First-principles data

ZrMnGa2 (P4/mmm) by r2SCAN meta-GGA => V/N 16.9 A^3/atom
Sr2Ag4ZnIn3 (P-4m2) by r2SCAN meta-GGA => V/N 24.6 A^3/atom
Ti2MnNiPd2Al2 (P-4m2) by r2SCAN meta-GGA => V/N 13.7 A^3/atom
La8RhIr5 (I-4) by r2SCAN meta-GGA => V/N 25.9 A^3/atom
Tl6PaCl12 (R-3) by r2SCAN+rVV10 => V/N 32.2 A^3/atom
Li4Y3NpTe8 (R-3m) by r2SCAN+rVV10 => V/N 28.8 A^3/atom
Y3Ag4MnS8 (C2/m) by r2SCAN meta-GGA => V/N 20.9 A^3/atom
Ag2CoF5 (Pbam) by r2SCAN+U+rVV10 => V/N 12.1 A^3/atom
Ba2PaAmO6 (R-3m) by r2SCAN meta-GGA => V/N 17.9 A^3/atom
La2Pd6As (R-3m) by r2SCAN meta-GGA => V/N 19.1 A^3/atom
K7CaLu2B15O30 (R32) by r2SCAN meta-GGA => V/N 13.5 A^3/atom [experiment: volume 13.51 Å³/atom (296 K, diffraction)]
SrYCuTe3 (P21/m) by r2SCAN+rVV10 => V/N 30.5 A^3/atom
AuSn3Te4 (R3m) by r2SCAN+rVV10 => V/N 31.0 A^3/atom
HfCuSiP (P4/nmm) by r2SCAN meta-GGA => V/N 14.9 A^3/atom
Cu8Ge2As (Immm) by r2SCAN meta-GGA => V/N 13.2 A^3/atom
Sc2RhPt (P4/mmm) by r2SCAN meta-GGA => V/N 17.1 A^3/atom
Y2Ag2Al (Immm) by r2SCAN meta-GGA => V/N 22.8 A^3/atom
NiVTe4 (C2/m) by r2SCAN+rVV10 => V/N 25.0 A^3/atom
(NO2)IrF6 (Cmmm) by r2SCAN+rVV10 => V/N 12.4 A^3/atom
HfTiCo2Sb2 (Pm) by r2SCAN meta-GGA => V/N 17.5 A^3/atom
BaCa2Ag9 (R-3m) by r2SCAN meta-GGA => V/N 22.3 A^3/atom
SrZnTi2O6 (C2/c) by r2SCAN meta-GGA => V/N 14.5 A^3/atom
Fe2Co3Pt (P-1) by r2SCAN meta-GGA => V/N 12.1 A^3/atom
RaSrZrSnO6 (F-43m) by r2SCAN meta-GGA => V/N 14.4 A^3/atom